Computed values

1. zircon-type LuVO4: r2SCAN atomic volume 12.8 Å³/atom; vs lab value: volume = 12.80 Å³/atom (298 K, diffraction)
2. rock-salt YbS [No. 225]: vdW-DF3-opt2 atomic volume 21.0 Å³/atom; vs lab value: volume = 22.87 Å³/atom (diffraction)